Task: estimate the DFT-r2SCAN result for Li3Ga(BO3)2 (space group P-1).
Answer: mean atomic volume 9.7 Å³ per atom
Measurements on Li3Ga(BO3)2 (P-1) find a volume of 9.46 Å³/atom (diffraction).

Q: What does DFT-r2SCAN give for monoclinic CuMg2InSe4 (space group Cm, monoclinic)?
A: The mean atomic volume is 25.5 Å³ per atom.